vdW-DF3-opt2 run on Si finished: elastic constant C33 = 154 GPa, elastic constant C44 = 75.0 GPa, elastic constant C66 = 75.0 GPa [experiment: C33 166.1 GPa (single crystal, sample axes, axes 1 and 2 not cube axes, laser ultrasonics group velocity), C44 79.6 GPa (cubic, single crystal, 298 K)]
r2SCANh run on skutterudite CoAs3 finished: elastic constant C33 = 282 GPa, elastic constant C44 = 94.5 GPa, elastic constant C66 = 94.5 GPa
revPBE run on cyanospinel K2HgC4N4 finished: elastic constant C33 = 17.7 GPa, elastic constant C44 = 3.2 GPa, elastic constant C66 = 3.2 GPa
LDA run on orthorhombic Fe7C3 (Pnma) finished: elastic constant C33 = 483 GPa, elastic constant C44 = 136 GPa, elastic constant C66 = 65.7 GPa
r2SCAN0 run on rock-salt SmS (Fm-3m), 4f electrons in the valence finished: elastic constant C33 = 128 GPa, elastic constant C44 = 27.1 GPa, elastic constant C66 = 27.1 GPa [experiment: C44 25 GPa (cubic)]
AM05 run on wolframite InTaO4 (P2/c) finished: elastic constant C33 = 293 GPa, elastic constant C44 = 75.0 GPa, elastic constant C66 = 69.0 GPa
vdW-DF2 run on C15 Al2Ca finished: elastic constant C33 = 98.6 GPa, elastic constant C44 = 33.7 GPa, elastic constant C66 = 33.7 GPa
revTPSS run on Ru finished: elastic constant C33 = 718 GPa, elastic constant C44 = 209 GPa, elastic constant C66 = 215 GPa [experiment: C33 640.5 GPa, C44 180.6 GPa (hexagonal, single crystal, 298 K), C66 187.5 GPa (hcp, 300 K)]
rVV10 run on Th3P4-type La3S4 finished: elastic constant C33 = 112 GPa, elastic constant C44 = 27.6 GPa, elastic constant C66 = 27.6 GPa
BEEF-vdW run on NaCl-type YbSe finished: elastic constant C33 = 111 GPa, elastic constant C44 = 27.3 GPa, elastic constant C66 = 27.3 GPa
LDA run on CsCl-type CsBr finished: elastic constant C33 = 36.8 GPa, elastic constant C44 = 12.5 GPa, elastic constant C66 = 12.5 GPa [experiment: C44 7.6 GPa (CsCl type, single crystal, 286 K)]
PBE+D3 run on zinc-blende InP (F-43m) finished: elastic constant C33 = 91.7 GPa, elastic constant C44 = 42.3 GPa, elastic constant C66 = 42.3 GPa [experiment: C44 45.5 GPa]
RPBE run on nantokite (CuCl) finished: elastic constant C33 = 45.9 GPa, elastic constant C44 = 16.6 GPa, elastic constant C66 = 16.6 GPa [experiment: C44 13.6 GPa (single crystal, 300 K)]
BEEF-vdW run on tetragonal WPbO4 finished: elastic constant C33 = 81.3 GPa, elastic constant C44 = 22.4 GPa, elastic constant C66 = 32.9 GPa
r2SCAN+rVV10 run on post-perovskite IrCaO3 finished: elastic constant C33 = 372 GPa, elastic constant C44 = 71.7 GPa, elastic constant C66 = 85.1 GPa
revPBE run on Nb2AlC MAX phase (P63/mmc) finished: elastic constant C33 = 285 GPa, elastic constant C44 = 135 GPa, elastic constant C66 = 109 GPa
r²SCAN run on GaCr2C (P63/mmc) finished: elastic constant C33 = 282 GPa, elastic constant C44 = 100 GPa, elastic constant C66 = 85.2 GPa
rVV10 run on Pb2KCl5 (P21/c) finished: elastic constant C33 = 39.5 GPa, elastic constant C44 = 12.7 GPa, elastic constant C66 = 15.9 GPa
BEEF-vdW run on CaF2 (Fm-3m) finished: elastic constant C33 = 145 GPa, elastic constant C44 = 25.7 GPa, elastic constant C66 = 25.7 GPa [experiment: C44 33.8 GPa (298 K, ultrasonic pulse superposition), C66 33.8 GPa (fluorite, single crystal)]
vdW-DF2 run on HfPbO3 (Pbam) finished: elastic constant C33 = 230 GPa, elastic constant C44 = 71.3 GPa, elastic constant C66 = 74.6 GPa
r²SCAN run on Er (P63/mmc) finished: elastic constant C33 = 88.7 GPa, elastic constant C44 = 31.4 GPa, elastic constant C66 = 29.9 GPa [experiment: C33 84.7 GPa (single crystal), C44 28.1 GPa (hcp, single crystal, 298 K)]
revPBE run on ZrB12 (Fm-3m) finished: elastic constant C33 = 424 GPa, elastic constant C44 = 248 GPa, elastic constant C66 = 248 GPa [experiment: C44 265 GPa (low-temperature measurement)]
revPBE+D3 run on hexagonal CrH finished: elastic constant C33 = 526 GPa, elastic constant C44 = 218 GPa, elastic constant C66 = 154 GPa
B3LYP run on clinopyroxene FeCaSi2O6 finished: elastic constant C33 = 252 GPa, elastic constant C44 = 66.0 GPa, elastic constant C66 = 8.3 GPa